{"formula": "wurtzite ZnTe", "sg": "P6_3mc", "case": "+2.4% biaxial strain in the (0001) plane", "xc": "DFT-PBEsol", "volume [Å³/atom]": 28.9, "experiment": "unstrained ZnTe (P63mc): volume = 27.59 Å³/atom (diffraction)"}
{"formula": "RbMoTeO6", "sg": "P312", "xc": "DFT-PBEsol", "calculated bandgap [eV]": 0.00}
{"formula": "Cd2Zn3O5", "sg": "Cm", "case": "+2.4% uniaxial strain along [100], other dimensions held", "xc": "PET-MAD-S 1.6 (machine-learned potential)", "remark": "without LO-TO splitting", "top zone-centre optical mode [cm⁻¹]": 528}
{"formula": "TeI3", "sg": "Cm", "case": "on the lattice of TeBr3", "xc": "PET-MAD-S 1.6+D3(BJ) (machine-learned potential)", "lowest zone-center optical phonon frequency (negative if imaginary) [cm⁻¹]": 37.67}
{"formula": "Zr4RuCu", "sg": "P4/mmm", "xc": "DFT-PBEsol", "remark": "without LO-TO splitting", "top zone-centre optical mode [cm⁻¹]": 239}
{"formula": "Ga2AlN2As", "sg": "P3m1", "xc": "MS-PBEl", "remark": "doubtful: the cell isn't fully relaxed", "density of states within about 0.4 eV of the Fermi energy [states/eV per atom]": 0.112}
{"formula": "Fe3Co2", "sg": "Fmmm", "xc": "DFT-PBEsol", "volume [Å³/atom]": 11.0}
{"formula": "Sr3Ti2GeO9", "sg": "P-3m1", "xc": "MACE-MPA-0 (machine-learned potential)", "remark": "without LO-TO splitting", "top zone-centre optical mode [cm⁻¹]": 780}
{"formula": "Ca2CdWO6", "sg": "R3", "xc": "B3LYP", "calculated bandgap [eV]": 4.94}
{"formula": "LaRuAsO", "sg": "P4/nmm", "xc": "mBEEF", "density of states within about 0.2 eV of the Fermi energy [states/eV per atom]": 0.237}
{"formula": "MgZr2Si", "sg": "P4/mmm", "case": "on the lattice of MgZr2Ga", "xc": "DFT-HSE06", "calculated bandgap [eV]": 0.00}
{"formula": "In2Al2SeTe3", "sg": "P3m1", "xc": "rVV10", "E_f [eV atom⁻¹]": -0.37}
{"formula": "Ru5Ag3", "sg": "Amm2", "xc": "DFT-r2SCAN", "density of states within about 0.2 eV of the Fermi energy [states/eV per atom]": 1.018}
{"formula": "BiAsSe", "sg": "C2/m", "case": "at 1.5 GPa", "xc": "r2SCAN+D3(BJ)", "volume [Å³/atom]": 26.5}
{"formula": "ScGe2", "sg": "Cmcm", "case": "+2% biaxial strain in the (001) plane", "xc": "PET-OMat-S (machine-learned potential)", "volume [Å³/atom]": 19.2}
{"formula": "2H-SiC", "sg": "P63mc", "xc": "AM05", "volume [Å³/atom]": 10.3, "experiment": "volume = 10.34 Å³/atom (diffraction)"}